1. cubic VRh₃ (Pm3̄m, cubic), biaxially strained by +1.6% in the (001) plane, cell otherwise fixed: LDA theoretical E_gap 0.00 eV
2. rhombohedral CdS (R3m, rhombohedral): revTPSS theoretical E_gap 1.28 eV [experimental value: CdS (P63mc): band gap 2.58 eV (at 1.3 K)]
3. C56H62Si2 (P-1): rVV10 theoretical E_gap 1.30 eV
4. monoclinic ordered MoBr₃.₅Cl₀.₅ (Cm, monoclinic): r²SCAN+rVV10 theoretical E_gap 0.00 eV
5. tetragonal In₄BiSe₃ (I4/mmm, tetragonal): HSE06 theoretical E_gap 0.00 eV
6. trigonal ordered In₀.₁₂₅Ga₀.₈₇₅Te₀.₂₅Se₀.₇₅ (P3m1, trigonal): BLYP+D3(BJ) (remark: doubtful: the gap is so narrow that the bands may be crossed or inverted) theoretical E_gap 0.04 eV
7. 2H-GaP: HSE06 theoretical E_gap 2.18 eV [experimental value: GaP (P63mc): band gap 2.19 eV (nanostructure, film, 10 K, photoluminescence excitation)]
8. NbAu2 (P6/mmm), -4.5% biaxial strain in the (11-20) plane: WC theoretical E_gap 0.00 eV